Calculated properties

Compound; Symmetry; System; experiment; Functional; Remark; Result
tetragonal yttrium orthoniobate; -; ε_biax = -1% in the (001) plane; -; GGA-PBEsol; -; "onset energy of strong light absorption (abs. coeff. 10/μm) 4.305 eV; optical reflectivity at a wavelength of 589 nm 16.94 %; index of refraction at 589 nm 2.399; k at 589 nm 0.000; index of refraction at 193 nm 2.635; k at 193 nm 0.983"
In4Sb3PS4; Cm; -; -; PET-OMAD-S (machine-learned potential); -; lowest zone-centre optic mode frequency (negative when imaginary) 47.56 cm⁻¹
Y₂W; I4/mmm; pressurized to 2 GPa; -; TM; -; "DOS within ~0.2 eV of EF 1.429 states/eV per atom; avg. Fermi velocity vF 3.405 10⁵ m/s"
Y₃Sc₃Ga₂N₈; R3m; -; -; BEEF-vdW; -; mean atomic volume 12.3 Å³/atom
MnRh₂WO₈; Cmmm; ε_biax = -1.2% in the (100) plane; -; HSE06 hybrid DFT; -; computed electronic band gap 0.00 eV
Sc3Sb2Te; P-3m1; -; -; MACE-MPA-0 (machine-learned potential); without LO-TO splitting; highest-frequency Γ mode without LO–TO splitting 208 cm⁻¹
IrSn; P2₁/c; -; -; GGA-PBEsol; -; "lattice parameter a 5.081 Å; cell parameter along the b axis 5.068 Å; lattice parameter c 6.124 Å; ρ 14.86 g/cc; mean distance to the closest neighbouring atom 2.687 Å; lattice parameter β (conventional cell) 118.2 °"
InSb₄Te₇; P-3m1; -; -; rev-vdW-DF2; -; E_form -0.15 eV atom⁻¹
SiS (silicon(II) sulfide); Cmc2₁; under uniaxial strain of +0.75% in the [100] direction; -; DFT-LDA; -; mean atomic volume 20.8 Å³/atom
V₂CO; P6₃/mmc; -; -; GGA-PBEsol; without LO-TO splitting; highest-frequency Γ mode without LO–TO splitting 786 cm⁻¹
SrRuTeO₆; P312; ε_biax = -1.5% in the (0001) plane; -; DFT-LDA; -; net spin moment 0.22 μB/atom
ordered GaGeTe₀.₇₅S₀.₂₅; Pm; -; -; PBEsol+D3; -; computed minimum direct band gap 0.465 eV
K₅AuAs₂; R-3m; -; -; HSE06 hybrid DFT; -; "computed minimum direct band gap 1.563 eV; GH 8.33 GPa; polycrystalline Young's modulus (Hill) 21.94 GPa; C11 35.82 GPa; C12 16.93 GPa; C13 6.05 GPa"
2H-CuAlO2; P63/mmc; +0.5% biaxial strain in the (10-10) plane; unstrained CuAlO2 (P63/mmc): volume 9.99 Å³/atom (diffraction); SevenNet-0 (machine-learned potential); -; mean atomic volume 10.3 Å³/atom
C8H18N2Se4; C2/m; -; -; r2SCAN+D3(BJ); -; computed minimum direct band gap 1.846 eV
MnNbZn₆; P4/mmm; -; -; GGA-PBEsol; -; "DOS within ~0.2 eV of EF 0.380 states/eV per atom; spin polarization P close to the Fermi level -18.50 %; GH 72.60 GPa; polycrystalline Young's modulus (Hill) 182.9 GPa; C11 203.1 GPa; C12 72.67 GPa"